Ba2AlTaO6 (Fm-3m); MACE-MPA-0+D3(BJ) (machine-learned potential); energy of formation: -3.24 eV/atom
V2Al (I4/mmm), on the lattice of Nb2Al; OFR2; density of states within about 0.2 eV of the Fermi level: 1.144 states/eV per atom; mean Fermi velocity: 2.274 10⁵ m/s
Cd4ZnSTe4 (R3m); HSE06; energy of formation: -0.61 eV/atom
La9Co2NiBi3 (P-3m1), -2.4% uniaxial strain along [1-100]; PET-MAD-S 1.6 (machine-learned potential); energy relative to the unstrained cell: 2.748 meV/atom; uniaxial stress, positive in tension: -1.221 GPa
HfZrMo4O16 (C2), at 5 GPa; r2SCAN; volume: 12.4 Å³/atom
tungsten diarsenide (C2/m), +1.2% biaxial strain in the (100) plane; LDA; density of states within about 0.2 eV of the Fermi level: 0.370 states/eV per atom; energy relative to the unstrained cell: 4.125 meV/atom; mean in-plane stress, positive in tension: 3.420 GPa
HfTiNi (Pnma); OFR2; volume: 16.1 Å³/atom
W4PtGaS8 (F-43m); PET-OMat-S (machine-learned potential); energy of formation: -0.45 eV/atom
Al2SSe2 (I41md), -3.6% uniaxial strain along [110]; SevenNet-0 (machine-learned potential); volume: 27.7 Å³/atom
ordered Hf0.5Zr0.5Si (P4/mmm); SevenNet-l3i5 (machine-learned potential) (remark: without LO-TO splitting); top optical phonon: 373 cm-1
Sn3SeTe2 (P-3m1); rev-vdW-DF2 (remark: doubtful: differences from other cells or methods may come from unequal k-meshes, smearings or other settings); bulk modulus: 45 GPa
C2F6Hg2O6S2 (P-1), at 6 GPa; HSE06+D3(BJ); volume: 12.1 Å³/atom; vs lab value: C2F6Hg2O6S2 (P-1) at ambient pressure: volume = 15.53 Å³/atom (diffraction)
LaYSbBi (R3m), -2% uniaxial strain along [11-20]; r2SCAN+D3(BJ)-ATM+SOC; density of states within about 0.2 eV of the Fermi level: 0.138 states/eV per atom
SrB2S4 (R-3); HSE06; mean electron mass: 1.30 m_e
Mg2Zn3S2O3 (P1); r2SCAN; hole mass (harmonic mean over directions): 0.801 m_e
TaZrC2 (C2/m); r2SCAN; volume: 12.0 Å³/atom